Calculated properties

Experiment gives RuAl (Pm-3m) a volume of 13.39 Å³/atom (diffraction).
Task: estimate the PBE result for B2 ruthenium aluminide.
Answer: volume 14 A^3/atom